DFT results

* A15 Nb₃Al [Pm3̄n], (110) biaxial strain, ε = +1%: revTPSS density of electronic states g(E) within roughly 0.2 eV on either side of the Fermi level 1.378 states/eV per atom
* LaCl₃ [Fm3̄m]: DFT-PBE volume per atom 23 Å^3/atom
* YNbO4 [P2/c], +1% biaxial strain in the (010) plane: DFT-r2SCAN calculated lowest direct bandgap 4.148 eV; vs measured: unstrained YNbO4 (C2/c): band gap = 4.1 eV (powder, absorption edge and luminescence excitation)
* rock-salt HfN [Fm3̄m]: DFT-PBEsol volume per atom 11 Å^3/atom; vs measured: volume = 11.53 Å³/atom (diffraction)
* rock-salt ZrN: DFT-PBEsol volume per atom 12 Å^3/atom; vs measured: volume = 11.99 Å³/atom (diffraction)
* HfSnS₄ [I4₁/a]: DFT-PBE (remark: doubtful: the gap is so narrow that the bands may be inverted) hole effective mass mh* harmonically averaged over directions 0.785 mₑ
* SiGe [Cm], (001) biaxial strain, ε = +2%: CHGNet 0.3.0 (machine-learned potential) energy difference ΔE with respect to the unstrained lattice 2.998 meV/atom, avg. in-plane stress (+ = tension) 1.103 GPa
* Sn3N4 [P31c], +2.4% uniaxial strain along [1-100], other dimensions held: SevenNet-l3i5 (machine-learned potential) energy difference ΔE with respect to the unstrained lattice 5.204 meV/atom, σ (uniaxial, tension positive) 3.949 GPa
* Ca₂HgSb [Fm3̄m]: DFT (LDA) elastic modulus C44 31.06 GPa, Voigt-Reuss-Hill Poisson ratio ν_VRH 0.353, polycrystalline longitudinal elastic wave velocity vl 3.347 km/s, polycrystalline transverse sound velocity 1.595 km/s, elastic Debye temperature θD 182.1 K
* In [I4/mmm]: revPBE volume per atom 28 Å^3/atom; vs measured: volume = 26.02 Å³/atom (diffraction)
* InTe [C2/m], -3% biaxial strain in the (001) plane: PBE+D3(BJ) distance from Te to its farthest first-shell neighbor 2.890 angstrom, out-of-plane strain normal to (001) 7.003 %
* TbMn₆P₄ [P6̄m2]: DFT-PBE formation energy from the elements -0.7 eV/atom
* Sn3GeO8 [P2], +2% uniaxial strain along [010]: rSCAN volume per atom 11 Å^3/atom
* AlB2As3 [Fmm2]: rev-vdW-DF2 (remark: doubtful) unit cell dimension b 7.686 angstrom
* CoB [Pnma]: DFT-PBE density 7.482 g/cm3, average distance from each atom to its closest neighbor 1.961 angstrom, lattice parameter along the a axis 5.161 angstrom, unit cell dimension b 3.063 angstrom, lattice parameter c 3.916 angstrom, average Co-site bond length (7 nearest neighbors) 2.112 angstrom; vs measured: density = 7.32 g/cm³ (orthorhombic), a = 5.25, b = 3.042, c = 3.956 Å (powder X-ray diffraction, on the paper's own axes)
* Hg₃Cd [P6₃/mmc]: TPSS calculated Eg 0.0 eV
* Ac₂ZnHg [Fm3̄m]: DFT-r2SCAN compression modulus 47 GPa
* C11b Hf₂Cu: DFT-PBE volume per atom 19 Å^3/atom; vs measured: volume = 18.64 Å³/atom (diffraction)
* TiRh₂CuAl₈ [Cmmm], uniaxially strained by +3% along [001]: DFT-PBE volume per atom 18 Å^3/atom
* Cs₂AgCoF₆ [Fm3̄m]: DFT-PBEsol (remark: doubtful: the average over energy may be far from the value at the Fermi level itself, and can even change the other way) density of electronic states g(E) within roughly 0.2 eV on either side of the Fermi level 0.960 states/eV per atom
* Zn4S3Te [Cm], -2% biaxial strain in the (001) plane: SevenNet-0 (machine-learned potential) volume per atom 22 Å^3/atom
* ZnO [F4̄3m], (111) biaxial strain, ε = +2%: DFT-PBE (remark: without LO-TO splitting) highest phonon wavenumber at q = 0 (without LO–TO splitting) 349 cm^-1; vs measured: unstrained ZnO (P63mc): highest zone-centre phonon = 551.7 cm⁻¹ (single crystal, 10 K, inelastic neutron scattering)
* Pd2Au3Ag [C2/m], +1% biaxial strain in the (001) plane: DFT-r2SCAN distance from Au to its farthest first-shell neighbor 2.947 angstrom, out-of-plane strain normal to (001) -1.018 %
* Ga₃P₂As [P3m1], +1.8% shear deformation between [11̄00] and [0001]: optB88-vdW calculated lowest direct bandgap 1.187 eV